crystal, space group, system, experiment, method, volume [Å³/atom]
VRuSi, "F-43m, No. 216", -, -, WC, 15.2
hexagonal-diamond Ge, P63/mmc, +1% uniaxial strain along [11-20], unstrained Ge (Fd-3m): volume = 22.63 Å³/atom (diffraction), RPBE, 24.8
beta-Ti, -, -, "volume = 17.68 Å³/atom (298 K, diffraction)", DFT-PBE, 17.2
Ba3ZrSn2O9, "Cmmm, No. 65", -, -, DFT-PBE, 14.9
BiSbSe3, "R3m, No. 160", P = 8 GPa, -, DFT (LDA), 22.9
dhcp Al, -, P = 3 GPa, Al (Fm-3m) at ambient pressure: volume = 16.60 Å³/atom (diffraction), PET-OMAD-S (machine-learned potential), 15.6
B19 TiAu, -, -, TiAu (Pm-3m): volume = 17.23 Å³/atom (diffraction), DFT-PBE, 17.1
Ga2SeS, R3m, -, -, PBE+D3(BJ), 23.1
ordered Ge0.2Si0.8, "R3m, No. 160", -1.5% equibiaxial strain in (0001), -, GFN1-xTB (tight binding), 21.9
ordered Sn0.5Ge0.5, "F-43m, No. 216", -, -, GFN1-xTB (tight binding), 28.3
ordered In0.25Sc0.25Al0.5N, "R-3m, No. 166", -, -, PET-OMat-S (machine-learned potential), 10.3
Ge4SSe3, P4/mmm, -, -, DFT-PBEsol, 20.9
ordered Ge0.5Si0.5O2, "P21, No. 4", P = 12 GPa, -, DFT-PBEsol, 10.7
In5GaP6, P-4m2, +2% uniaxial strain along [001], -, DFT-PBEsol, 24.5
InOF, "Fddd, No. 70", +0.75% equibiaxial strain in (010), unstrained InOF (Fddd): volume = 12.48 Å³/atom (diffraction), PET-OMat-S (machine-learned potential), 13.3
MgSc2C2, "P-6m2, No. 187", -, -, DFT-PBEsol, 15.4